| Formula | Symmetry | System | Theory | Remark | Conduction band minimum below the vacuum level [eV] | measured |
|---|---|---|---|---|---|---|
| Bi2Te3 (dibismuth tritelluride) | R-3m | 2D sheet, 1 ML | HSE06@PBE | - | 4.12 | Bi2Te3 (R-3m): electron affinity = 5.2 eV |
| TaNbO5 | Pmn21 | (100) surface, 9.5 Å film | HSE06@PBE | - | 3.21 | - |
| KBrF6 (potassium hexafluorobromate(V)) | R-3 | (11-20) facet, film thickness 11.3 Å | HSE06@PBE | - | 4.36 | - |
| Mg2SnO4 (magnesium orthostannate) | Pbam | (010) facet, film thickness 14.7 Å | PBEsol | - | 3.74 | - |
| low cristobalite (silicon(IV) oxide) | - | (001) facet, film thickness 5.3 Å | HSE06@PBE | - | 3.91 | SiO2 (amorphous): electron affinity = 0.9 eV (300 K, approximate) |
| ordered ZnS0.5Se0.5 | Pmc21 | (010) facet, film thickness 6.8 Å | PBE0@PBE | - | 3.23 | - |
| SrAgAs | P63/mmc | (11-20) facet, film thickness 8.9 Å | r²SCAN | - | 3.14 | - |
| GeSb2Te4 (GST-124) | - | 2D sheet | PBEsol | doubtful | 4.71 | - |
| Mg2CdZnO4 | R-3m | (11-20) surface, 7.7 Å film | PBE+D3(BJ) | - | 4.17 | - |
| Al2O3 (aluminium oxide) | - | film with its surfaces parallel to the (0001) planes, thickness ≈ 13 Å | r²SCAN | - | 1.23 | - |
| ordered W0.5Mo0.5Te2 | Pmma | 2D sheet, number of layers: 3 | rev-vdW-DF2 | - | 4.06 | - |
| γ-InSe | R3m | sheet, 2 layers | LDA | - | 4.70 | InSe (layered, R3m): electron affinity = 4.45 eV (few layers) |